Computed values

- cubic SrSnO3 (Pm-3m): PBE lowest ω_opt(Γ) (< 0 if imaginary) 44.87 cm^-1
- MnSbO3 (No. 160), -2% (0001) biaxial strain: MACE-MPA-0 (machine-learned potential) total energy per atom referenced to zero strain 7.055 meV per atom, average in-plane stress (tensile positive) -4.467 GPa
- Ni3Sn2Bi2 (No. 8): PBEsol density of states within about 0.2 eV of the Fermi energy 0.448 states/eV per atom
- InLiH2F2 (No. 160): PBE+D3(BJ) E_form -1.22 eV atom⁻¹
- KCrO2 (C2/m), -2% biaxial strain in the (100) plane: PBEsol V/N 11.4 Å³/atom [experiment: unstrained KCrO2 (R-3m): volume 11.97 Å³/atom (diffraction)]
- MnZnTiO4 (No. 74): rigid-ion Morse (force field) Voigt–Reuss–Hill shear modulus 68.85 GPa, Hill-averaged Young's modulus 177.8 GPa
- WTeS6 (P4/mmm): PBEsol density of states within about 0.2 eV of the Fermi energy 0.703 states/eV per atom
- ordered WSe1.5Te0.5, 2D slab: r2SCAN+SOC hole effective mass m_h* harmonically averaged over directions 0.338 m_e
- fcc cobalt: LDA magnetic moment 1.49 Bohr magnetons per atom [experiment: saturation moment per atom 1.7 μB (fcc, approximate value)]
- IrPtO4 (No. 164), -1.6% (0001) biaxial strain: PBE+D3(BJ) (remark: doubtful) total energy per atom referenced to zero strain 8.512 meV per atom
- HfTaSiGe (No. 25): PBEsol density of states within about 0.2 eV of the Fermi energy 0.473 states/eV per atom
- half-Heusler MgAuSn (No. 216), at a pressure of 6 GPa: r²SCAN V/N 20.9 Å³/atom [experiment: MgAuSn (F-43m) at ambient pressure: volume 21.95 Å³/atom (diffraction)]